First-principles data

Crystal  Symmetry  System  expt.  Method  Remark  Result
Ga4Al3P2As5  Cm  -  -  hybrid DFT (HSE06)  -  calculated max. energy gap near EF 2.088 eV; calculated energy of the lowest unoccupied state relative to the highest occupied state 2.088 eV
CsFeS2O8  P-3  -  -  DD-RSH-CAM  not the ground state  calculated max. energy gap near EF 6.912 eV; calculated energy of the lowest unoccupied state relative to the highest occupied state 6.912 eV; maximum spin magnetic moment on a single atom 4.532 μB
InAsS3  -  neutral sulfur vacancy (next to 1 As and 2 In) in a sheet, supercell of 20 atoms  -  GW (G0W0@PBEsol)  -  calculated max. energy gap near EF 1.709 eV; calculated energy of the lowest unoccupied state relative to the highest occupied state 1.709 eV
Sr2ScRuO6  C2/m  neutral O vacancy (5-fold site), 30-atom cell  -  hybrid DFT (HSE06)  not the ground state  calculated max. energy gap near EF 0.811 eV; calculated energy of the lowest unoccupied state relative to the highest occupied state 0.000 eV; net μ_spin per cell 9 μB; maximum spin magnetic moment on a single atom 2.647 μB
Sr3CaS4  P4/mmm  -  -  hybrid DFT (HSE06)  -  calculated max. energy gap near EF 3.440 eV; calculated energy of the lowest unoccupied state relative to the highest occupied state 3.440 eV
BiTe2  C2/m  -  -  B3LYP  -  calculated max. energy gap near EF 1.214 eV; calculated energy of the lowest unoccupied state relative to the highest occupied state 1.214 eV
Sn3PO4F3  P1  nitrogen atom occupying an oxygen lattice site (1-fold site), 1/12 substitution  Sn3PO4F3 (R3): optical gap 4.31 eV (at room temperature, by diffuse reflectance, on a powder)  hybrid DFT (HSE06)  -  calculated max. energy gap near EF 2.664 eV; calculated energy of the lowest unoccupied state relative to the highest occupied state 1.705 eV; net μ_spin per cell 1 μB; maximum spin magnetic moment on a single atom 0.173 μB
BiSb5Se2Te7  P3m1  neutral tellurium on the antimony site (site 4 of 5), supercell of 45 atoms  -  HSE06+D3(BJ)  doubtful: the k-mesh, or the interpolation on it, may be too coarse  calculated max. energy gap near EF 0.411 eV